When hafnium zirconium nitride (HfZr4N4) (C2/m, no. 12) is calculated with DFT-r2SCAN, the shear modulus is 115 GPa and the Young modulus is 294 GPa.
We ran DFT-r2SCAN on BiFNb2O6 (Imma, no. 74) (remark: with spin-orbit coupling) and found that its energy above the lowest-energy combination of other phases is 97 meV/atom.
We ran DFT-r2SCAN on strontium palladium phosphide (Sr2Pd4P3) (I-4m2, no. 119) and found that its clean-limit London penetration depth (r2SCAN, with any spin-orbit correction) is 69 nm, its r2SCAN superconducting coherence length in the clean limit, including any spin-orbit correction is 2864 nm, its product λ⟨ω²⟩ of EPC constant and mean square phonon frequency in r2SCAN, with any SOC correction is 163 meV², its r2SCAN logarithmically averaged phonon energy ħω_log, with the spin-orbit coupling correction if any is 15.1 meV and its depairing critical current density in the clean limit is 0.74 MA/cm².
We ran DFT-HSE06 on sodium indium tungstate (P2/c, no. 13) and found that its atomic volume is 12.4 Å³ per atom. When it is measured, the volume is 12.27 Å³/atom (diffraction).
When B2CrO6Y (R-3, no. 148) is calculated with PBEsol, on the structure from r²SCAN+U, of the electrons alone, at long wavelengths, the PBEsol refractive index is 2.054 and the PBEsol birefringence is 0.158.
When iron boride (Fe5B6) (Cmmm, no. 65) is calculated with phonons alone in PBEsol, with the spins held in order, at 300 K, the phonon-limited electron MFP at room temperature is 3.1 nm and the phonon-limited electrical resistivity at room temperature is 45.76 micro-ohm cm.
We ran r²SCAN+rVV10 on LaZnPO (P4/nmm) and found that its atomic volume is 17.9 Å³ per atom.
When scandium gallium oxide (ScGaO3) (P6_3cm, no. 185) is calculated with PBE0, the theoretical VBM–CBM gap is 5.71 eV.